Crystal; Symmetry; System; Theory; Result; experiment
Rh₂CuAl; No. 123; -; HISS; lowest zone-centre optic mode frequency (negative when imaginary) 106.0 1/cm; -
orthorhombic cesium lead bromide; No. 62; -; DFT-r2SCAN; volume per atom 38.5 Å³ per atom; volume 39.66 Å³/atom (293 K, diffraction)
PbCdSn₂Sb₄; No. 82; (001) biaxial strain, ε = +1.6%; PET-OMat-S (machine-learned potential); "strain energy 1.748 meV/atom; ⟨σ∥⟩ (tension positive) 0.447 GPa"; -
Zr₂Ti₃Al; No. 166; -; DFT-HSE06; computed VBM–CBM gap 0.00 eV; -
CaYRh₂; No. 225; -; DFT-r2SCAN; "λ 0.111; electron mean free path (EMFP) at room temperature 34.25 nm"; -
Ag₂ZnPbS₄; No. 82; -; DFT-PBEsol; E_form -0.28 eV/atom; -
Ga2ZnGeO6; R3; -; DFT-PBEsol; Debye temperature from elastic constants 557.6 K; -
Cd2Zn3Se4Te; Imm2; on the lattice of Mg2Zn3Se4Te; DFT-r2SCAN; computed VBM–CBM gap 1.15 eV; -